At the PBEsol level, Al4AsSb3 (P3m1) shows a theoretical band gap Eg of 0.28 eV.
At the PET-OMat-S (machine-learned potential) level, TiV2Ru (F-43m) (at 9 GPa) shows a volume per atom of 13.4 A^3/atom.
According to r2SCAN+SOC, orthorhombic Nb2HfC2 (#71) has a volume per atom of 13.9 A^3/atom.
According to HSE06, monoclinic Ag2CuPd3O6 (#10) has a density of states within about 0.4 eV of the Fermi energy of 0.244 states/eV per atom, a GH of 29.69 GPa, a Young's modulus (Voigt–Reuss–Hill average) of 83.43 GPa, a VRH Poisson's ratio of 0.405, a longitudinal sound velocity vl (polycrystalline) of 5.000 km/s and a S-wave velocity of the polycrystalline material of 1.999 km/s.
According to PBEsol, YAlTe3 (P21/m) has a formation energy of -0.84 eV atom⁻¹.
At the WC level, MgHf3N4 (Pm-3m) shows a formation energy of -1.82 eV atom⁻¹.
At the PET-OMat-S (machine-learned potential) level, tetragonal Ga2Rh3Fe (#123) shows a volume per atom of 13.8 A^3/atom.
According to r2SCAN+D3(BJ), NaScBi2O6 (R3) (+3% biaxial strain in the (0001) plane) (remark: doubtful) has an average electronic part of the relative permittivity of 6.258 and a mean long-wavelength refractive index of 2.502.
At the PBEsol+U level, trigonal ordered Mg0.5Cd0.25Zn0.25Te (#156) shows a theoretical minimum direct band gap of 1.167 eV.
At the r2SCAN level, HfNbTa2Ge2 (Cmcm) (at 5 GPa) (remark: without LO-TO splitting) shows a highest phonon wavenumber at q = 0 (without LO–TO splitting) of 280 cm^-1.
At the GLLB-SC level, tetragonal Ga2SiTe (#122) shows a hole effective mass mh* harmonically averaged over directions of 0.178 m₀.
According to HSE06, wurtzite cadmium selenide (#186) has a theoretical band gap Eg of 1.58 eV. When it is measured, the band gap is 1.7 eV (hexagonal).
According to GFN1-xTB (tight binding), ramsdellite titanium dioxide (#62) (under biaxial strain of +1.2% in the (100) plane) has an energy relative to the unstrained structure of 1.982 meV atom⁻¹ and a mean in-plane stress σ∥ (positive = tensile) of 2.673 GPa.
At the PBEsol level, CsCl-type cobalt monosilicide (applied [001]–[110] shear of +2.25%) (remark: without LO-TO splitting) shows a highest phonon wavenumber at q = 0 (without LO–TO splitting) of 304 cm^-1. Measurements on unstrained CoSi (P213) find a highest zone-centre phonon of 420 cm⁻¹ (single crystal, infrared reflectivity).
At the HSE06 level, L12 Cu3Pt (under biaxial strain of +1.2% in the (001) plane) shows a theoretical band gap Eg of 0.00 eV. Measurements on unstrained Cu3Pt (ordered L1_2, Pm-3m) find a band gap of 0 eV (metallic, no gap).
At the PBEsol+D3 level, monoclinic oxalic acid (#14) (P = 4 GPa) shows a volume per atom of 7.7 A^3/atom. As measured, C2H2O4 (P21/c) at ambient pressure has a volume of 9.65 Å³/atom (192 K, diffraction).